Calculated properties

crystal; symmetry; case; method; result; measured
AlB2N2P; I-4m2; -; DFT (LDA); mean electron effective mass 0.33 m_e; -
antifluorite dimagnesium silicide; -; +3% uniaxial strain along [001]; DFT-PBEsol; "density 1.974 g/cm³; mean distance to the nearest neighbour 2.758 Å; shortest distance from Si to its first shell of neighbours 2.758 Å; longest distance from Si to its first shell of neighbours 2.758 Å; mean transverse strain -0.477 %"; unstrained Mg2Si (Fm-3m): density = 1.9 g/cm³
B2 PdBe; Pm-3m; -; PET-OMAD-S (machine-learned potential); volume 11.0 Å³/atom; volume = 11.13 Å³/atom (diffraction)
zinc-blende aluminium arsenide; F-43m; at 2 GPa; DFT-HSE06; computed smallest direct gap 3.095 eV; AlAs (F-43m) at ambient pressure: smallest direct gap = 3.13 eV (Γ point)